C6H6O3 (P-1): theory against experiment

Volume: lab: 9.52 Å³/atom (296 K, diffraction) | calculated: r2SCAN+rVV10 8.69 Å³/atom